tetragonal La3FeAl2O9 (P4/mmm, No. 123) / DFT (PBE) / density of states within about 0.4 eV of the Fermi level 0.181 states/eV per atom / spin polarisation near the Fermi level -57.78 %
hexagonal Ca3TiCAs2 (P-6m2, No. 187) / SevenNet-l3i5 (machine-learned potential) (remark: not the ground state; without LO-TO splitting) / highest zone-center phonon 476 cm⁻¹
monoclinic ordered Cs0.8Rb0.2F (C2/m, No. 12) / DFT (PBE) / lattice constant a 14.18 Å / lattice constant b 4.271 Å / lattice constant c 10.48 Å / density 4.279 g/cm³ / mean distance to the nearest neighbour 2.975 Å / β of the conventional cell 119.5 °
monoclinic Na2IrO3 (C2/m, No. 12), biaxially strained by -3% in the (001) plane / SevenNet-0 (machine-learned potential) / energy relative to the unstrained cell 11.73 meV/atom / mean in-plane stress, positive in tension -5.296 GPa
rhombohedral ordered NaTa0.5Nb0.5O3 (R-3, No. 148) / SevenNet-l3i5 (machine-learned potential) / lowest optical phonon at the zone centre (negative if imaginary) -118.0 cm⁻¹
hexagonal DyLaRu6C4 (P6/mmm, No. 191), biaxially strained by +2.4% in the (11-20) plane / DFT (PBE) (remark: doubtful) / energy relative to the unstrained cell 19.73 meV/atom
rhombohedral CdZnAsI (R3m, No. 160) / PET-MAD-S 1.6+D3(BJ) (machine-learned potential) / formation energy -0.37 eV per atom
triclinic ordered In0.6Al0.4P0.8Sb0.2 (P1, No. 1), in the In3Al2As4Sb lattice / DFT (PBEsol) (remark: without LO-TO splitting) / highest zone-center phonon 377 cm⁻¹
monoclinic MgCd2 (C2/m, No. 12), biaxially strained by -1% in the (001) plane / MACE-MPA-0 (machine-learned potential) / volume 21.6 Å³ per atom
cubic BaF2 (Fm-3m, No. 225) / SevenNet-0 (machine-learned potential) / longitudinal speed of sound in a polycrystal 4.543 km/s / transverse speed of sound in a polycrystal 2.361 km/s / elastic Debye temperature 287.1 K; vs measured: longitudinal speed of sound = 4.35 km/s (fluorite, polycrystal), transverse speed of sound = 2.284 km/s (fluorite, 298 K, Hill average, pulse superposition), Debye temperature = 280.8 K (fluorite, 298 K, from elastic constants, from room-temperature elastic constants)
anatase TiO2 (I41/amd, No. 141), +3% biaxial strain in (001), no Poisson relaxation / Buckingham (force field) (remark: without LO-TO splitting) / highest zone-center phonon 699 cm⁻¹; vs measured: unstrained TiO2 (anatase, I41/amd): highest zone-centre phonon = 639 cm⁻¹ (powder, Raman)
orthorhombic PbGe9 (Imm2, No. 44) / DFT (LDA) / formation energy 0.08 eV per atom